We ran r2SCAN meta-GGA on Sr2MgNbO6 in Fm-3m and found that its cell volume per atom is 12.8 Å3/atom.
When FeNi2Rh9 in P4/mmm is calculated with r2SCAN meta-GGA, the cell volume per atom is 13.3 Å3/atom.
When BaCdBi2 in I4/mmm is calculated with r2SCAN+rVV10, the cell volume per atom is 33.4 Å3/atom.
We ran r2SCAN+U+rVV10 on FePdCl6 in C2/c and found that its cell volume per atom is 23.0 Å3/atom.
When Sc6Co2Ge in Immm is calculated with r2SCAN meta-GGA, the cell volume per atom is 19.2 Å3/atom.
When Y3Ir2Al9 in Immm is calculated with r2SCAN meta-GGA, the cell volume per atom is 18.2 Å3/atom.
We ran r2SCAN meta-GGA on Yb2AlSbO6 in I4/m and found that its cell volume per atom is 11.3 Å3/atom.
We ran r2SCAN meta-GGA on MgPd2Ag6 in C2/m and found that its cell volume per atom is 16.6 Å3/atom.
When C11H8N2OPbS in P-1 is calculated with r2SCAN+rVV10, the cell volume per atom is 11.2 Å3/atom. Measurements on it find a volume of 11.57 Å³/atom (173 K, diffraction).
We ran r2SCAN meta-GGA on RbMgZnF6 in Imma and found that its cell volume per atom is 14.7 Å3/atom.
When FeIn2PuO8 in Cmmm is calculated with r2SCAN+U, the cell volume per atom is 12.6 Å3/atom.
When SrAg2Zn in Pnma is calculated with r2SCAN meta-GGA, the cell volume per atom is 22.4 Å3/atom.
We ran r2SCAN+rVV10 on Y2InSe in Cmcm and found that its cell volume per atom is 25.7 Å3/atom.
When CaSn2S3 in P2_1/m is calculated with r2SCAN meta-GGA, the cell volume per atom is 25.1 Å3/atom.
We ran r2SCAN meta-GGA on BaMg2Cu2 in C2/m and found that its cell volume per atom is 24.7 Å3/atom.
When CeAmS3 in Pnma is calculated with r2SCAN meta-GGA, the cell volume per atom is 23.3 Å3/atom.
We ran r2SCAN meta-GGA on TaV4Ru5 in P4/mmm and found that its cell volume per atom is 13.9 Å3/atom.
When YAu2Ge2 in I4/mmm is calculated with r2SCAN meta-GGA, the cell volume per atom is 19.8 Å3/atom.
We ran r2SCAN meta-GGA on Sc2NbRu3 in Cmmm and found that its cell volume per atom is 16.1 Å3/atom.
When TiTa2Mn3 in P4/mmm is calculated with r2SCAN meta-GGA, the cell volume per atom is 13.8 Å3/atom.
When FePt4ZnGa2 in P4/mmm is calculated with r2SCAN meta-GGA, the cell volume per atom is 14.4 Å3/atom.
When In(SeO3)F in P-1 is calculated with r2SCAN meta-GGA, the cell volume per atom is 14.3 Å3/atom.
When SrVO3Cl in Pnma is calculated with r2SCAN meta-GGA, the cell volume per atom is 15.4 Å3/atom.
We ran r2SCAN+rVV10 on K3La2PaS6 in C2/m and found that its cell volume per atom is 27.7 Å3/atom.
We ran r2SCAN+rVV10 on NaCeIn4S8 in R3m and found that its cell volume per atom is 24.5 Å3/atom.
When α-EuB3O6 is calculated with r2SCAN meta-GGA, the cell volume per atom is 10.0 Å3/atom. When it is measured, the volume is 9.87 Å³/atom (293 K, diffraction).
We ran r2SCAN meta-GGA on Fe6RhSi in P4/mmm and found that its cell volume per atom is 12.1 Å3/atom.
We ran r2SCAN meta-GGA on TaV2Mo8 in C2/m and found that its cell volume per atom is 15.4 Å3/atom.
When SrCaRh in Pmma is calculated with r2SCAN meta-GGA, the cell volume per atom is 28.6 Å3/atom.
We ran r2SCAN+rVV10 on Pr(ClO3)3·2H2O in P2_12_12_1 and found that its cell volume per atom is 12.0 Å3/atom.
We ran r2SCAN meta-GGA on W9CoAl3C3 in P6_3/mmc and found that its cell volume per atom is 13.2 Å3/atom.
When TiSbS4 in P2/m is calculated with r2SCAN+rVV10, the cell volume per atom is 21.7 Å3/atom.